Simulation summary

Compound, Space group, Theory, Result, measured
Ba2ZnP2, Ibam, rev-vdW-DF2, volumetric mass density 4.74 g/cm³; formation energy with respect to competing phases -41 meV atom⁻¹, -
alpha-PbO2-type SnO2, Pbcn, DFT-r2SCAN, ε_∞ (r2SCAN) 4.18, "SnO2 (rutile, P42/mnm): electronic permittivity = 4"
Mg(SO3F)2·2H2O, P21/c, the Bethe-Salpeter equation (on r2SCAN's bands), E_b^BSE (lowest singlet exciton) 2.330 eV; first bright exciton energy above S_1 1142 meV; splitting between the lowest singlet and the first non-dark singlet 357 meV; total oscillator strength per unit volume of the lowest-energy bright exciton 0.38 per nm³; lowest bright exciton oscillator strength for optimally polarised light 1.1 per nm³; exciton singlet–triplet splitting 225.7 meV, -
orthorhombic Sr2Si, Pnma, "HSE06, on r2SCAN+rVV10's cells", HSE06 band gap pressure coefficient -47 meV per GPa; HSE06 bandgap deformation potential dE_g/dlnV 1.46 eV, -
GdSi2, P6/mmm, DFT-PBE, theoretical electronic band gap 0.0 eV, "GdSi2 (phase not stated): band gap = 0 eV (metallic, no gap)"
Eu6In2HCl, Fm-3m, DFT-r2SCAN, max. atomic moment 6.76 μ_B; magnetization 0.00 T; abs((N_↑ − N_↓)/(N_↑ + N_↓)) at E_F 0.0 %; E(lowest non-FM order) − E(FM) -25 meV per magnetic atom, -
Ca2Hf3O8, Pm, DFT-r2SCAN, volumetric mass density 7.42 g/cm³; cohesive energy of the solid 7.18 eV atom⁻¹, -
V8O7Cl2, P-3m1, r2SCAN+rVV10, net spin moment 0.0 μ_B/atom, -
Na3AlP2, Ibam, DFT-r2SCAN, volumetric mass density 1.97 g/cm³; formation energy with respect to competing phases -67 meV atom⁻¹; cohesive energy of the solid 2.93 eV atom⁻¹, "density = 1.94 g/cm³ (orthorhombic, calculated from X-ray cell)"
PbMgO3, R-3, DFT-r2SCAN, net spin moment 0.0 μ_B/atom, -
PuPtAs, P63/mmc, DFT-r2SCAN, formation energy per atom -1.2 eV atom⁻¹, -
Ra2TiPoO6, R3m, r2SCAN+rVV10, net spin moment 0.0 μ_B/atom, -
MgNi7, Fm-3m, DFT-r2SCAN, net spin moment 0.5 μ_B/atom, -
Cs2MnSe2, Ibam, r2SCAN+rVV10, max. atomic moment 4.21 μ_B; magnetization 0.00 T; E(lowest non-FM order) − E(FM) -126 meV per magnetic atom, -
KNiFeF6, P42/mmc, DFT-PBE, volume per atom 14 Å³/atom, -
PbLu2Se4, I41/amd, HSE06+D3, formation energy per atom -1.6 eV atom⁻¹, -
cubic BaCl2, Fm-3m, r2SCAN0, theoretical direct band gap 7.91 eV; volumetric mass density 3.51 g/cm³; formation energy with respect to competing phases -2972 meV atom⁻¹, BaCl2 (Pnma): density = 3.9 g/cm³ (298 K)
GdAlSi, I41md, DFT-PBE, elastic shear modulus 56 GPa; tensile modulus 137 GPa, -
LaInBr4, I41/amd, "PBEsol, harmonic", "lowest zone-centre optic phonon wavenumber calculated with PBEsol (negative when imaginary) 41 1/cm; highest zone-centre vibrational frequency in PBEsol neglecting LO–TO splitting 150 1/cm; PBEsol frequency of the softest cell-doubling mode (negative values denote imaginary modes) 27 1/cm; PBEsol frequency of the most unstable phonon mode (negative, or 0 if no mode is unstable) 0 1/cm; maximum phonon frequency (PBEsol) 162 1/cm; average phonon wavenumber in GGA-PBEsol 87 1/cm", -
TlBiS2, R-3m, r2SCAN+rVV10, volumetric mass density 7.41 g/cm³; formation energy with respect to competing phases -23 meV atom⁻¹; cohesive energy of the solid 3.26 eV atom⁻¹, -
LuCoF6, P-1, r2SCAN+U, elastic shear modulus 23.9 GPa; tensile modulus 46 GPa, -
Gd2HfTaN4, P2/m, DFT-PBE, formation energy per atom -1.5 eV atom⁻¹, -
NpReB4, Pbam, DFT-r2SCAN, volumetric mass density 12.36 g/cm³; cohesive energy of the solid 6.69 eV atom⁻¹; total DOS at the Fermi energy 0.30 per eV per atom, -
Li2EuGe, Fm-3m, DFT-r2SCAN, bulk elastic modulus 40 GPa, -
B2P, R32, DFT-PBE, formation energy per atom 0.0 eV atom⁻¹, -
Lu2YMg3, P-3m1, DFT-r2SCAN, net spin moment 0.0 μ_B/atom, -
Ba2Ag2BiSb, P-6m2, DFT-HSE06, theoretical electronic band gap 0.3 eV, -
Co2WAl, Fm-3m, DFT-r2SCAN, volume per atom 13 Å³/atom, -
CrVTcO6, P42nm, r2SCAN+U, formation energy per atom -2.2 eV atom⁻¹, -
KScTe2, R-3m, DFT-r2SCAN, volume per atom 33 Å³/atom, -
ZnCo2O3, Cmc21, a test of r2SCAN+U's magnetic order (no splitting calculated), HSE06 mean altermagnetic band splitting 0.000 eV, -
CuSe2Cl, P21/c, DFT-HSE06, theoretical electronic band gap 1.6 eV, band gap = 1.45 eV